- Ni3V2O8 (Cmce): hybrid DFT (HSE06) calculated band gap 3.9 eV; vs lab value: band gap = 2.35 eV (Kagome staircase, commensurate antiferromagnetic state, single crystal, 1.6 K, optical absorption)